Simulation summary

We ran PBE on AlBN2 (P3m1) (at 10 GPa) and found that its volume is 8.0 Å³ per atom.
When As6 Ga1 In5 (Cm) is calculated with HSEsol, the calculated band gap is 0.17 eV.
We ran PW91 on Nb1 O4 Ti1 (P$\bar{4}$2$_1$m) (remark: doubtful: it includes the strain energy of another functional's geometry) and found that its formation energy is -2.87 eV per atom.
When Pd3 Rb2 Te4 (Fddd) is calculated with PBE, the electron effective mass is 0.57 electron masses.
When ordered SnS$_{1.75}$Te$_{0.25}$ (R3m) ((0001) in-plane biaxial strain of +2%) is calculated with PBEsol, the lattice constant a is 7.656 Å, the lattice constant c is 17.70 Å, the density is 4.585 g/cm³, the mean distance to the nearest neighbour is 2.606 Å, the shortest distance from Sn to its first shell of neighbours is 2.572 Å and the longest distance from Sn to its first shell of neighbours is 2.890 Å.
We ran PET-OMat-S (machine-learned potential) on Ba1 H2 Se2 Ti1 (Pmm2) and found that its formation energy is -0.84 eV per atom.
We ran PBE+D4 on rock-salt lithium chloride and found that its calculated smallest direct gap is 6.466 eV. In experiments on LiCl (Fm-3m), the band gap is 9.5 eV (NaCl structure, approximate value).
We ran PET-OMat-S+D3(BJ) (machine-learned potential) on BaSrZn2O2S2 (Amm2) (-2.25% biaxial strain in the (001) plane, other dimensions held) and found that its energy relative to the unstrained cell is 10.41 meV/atom and its mean in-plane stress, positive in tension is -4.235 GPa.
We ran PBEsol on Co1 La2 O6 Ti1 (Fm$\bar{3}$m) and found that its volume is 11.4 Å³ per atom.
When Ge3Sn2Se2Te3 (I4mm) (at 2 GPa) is calculated with LDA, the volume is 25.3 Å³ per atom.
We ran PBE on MgZnO2 (P3m1) (remark: doubtful) and found that its hole mass (harmonic mean over directions) is 0.756 m_e.
When ordered InSe$_{0.5}$S$_{0.5}$ (R3m) is calculated with HSE06@PBE, the calculated smallest direct gap is 1.195 eV.
When beta-quartz germanium dioxide (P6$_2$22) (under an applied pressure of 6 GPa) is calculated with optB88-vdW, the calculated smallest direct gap is 3.305 eV. When GeO2 (rutile, P42/mnm) at ambient pressure is measured, the band gap is 4.68 eV (10 K, optical absorption).
We ran PET-OMat-S (machine-learned potential) on ordered Sr$_{0.5}$Ca$_{0.5}$TiO$_3$ (I$\bar{4}$2m) ((001) in-plane biaxial strain of -1.5%) and found that its volume is 11.6 Å³ per atom.
We ran PW91 on ordered Sn$_{0.5}$Ge$_{0.5}$O$_2$ (Cmmm) and found that its calculated band gap is 0.70 eV.
When CuPt-ordered In$_{0.5}$Ga$_{0.5}$As is calculated with PBEsol (remark: without LO-TO splitting), the highest zone-center phonon is 245 cm⁻¹.
When Cu4 F7 Ni1 (F$\bar{4}$3m) is calculated with PBE+U, the volume is 15.0 Å³ per atom.
When silver tellurite (C2/m) is calculated with PBEsol, the shortest distance from Ag to its first shell of neighbours is 2.049 Å and the longest distance from Ag to its first shell of neighbours is 2.474 Å.
When ordered TaNbCTe$_{0.5}$S$_{0.5}$ (Pmm2) (+3% uniaxial deformation along [010]) is calculated with PBEsol, the calculated band gap is 0.00 eV.
We ran LDA on Au3AgIn (P3m1) (+2% biaxial strain in the (0001) plane, other dimensions held) and found that its calculated band gap is 0.00 eV.
When KTaO3 (Pm-3m) (+2.4% biaxial strain in the (111) plane, other dimensions held) is calculated with MACE-MPA-0 (machine-learned potential) (remark: without LO-TO splitting), the highest zone-center phonon is 446 cm⁻¹. When unstrained KTaO3 (cubic perovskite, Pm-3m) is measured, the highest zone-centre phonon is 838 cm⁻¹ (232 K, infrared reflectance).
We ran PET-OMat-S (machine-learned potential) on MnPd6Ni5 (P4/mmm) (remark: without LO-TO splitting) and found that its highest zone-center phonon is 260 cm⁻¹.
When W3Ge2Si4 (Fmm2) (+1.6% biaxial strain in the (010) plane, other dimensions held) is calculated with r2SCAN, the calculated band gap is 0.00 eV.
We ran WC on Ag1 Li1 Nb1 O6 Ta1 (C2) and found that its electron effective mass is 1.14 electron masses.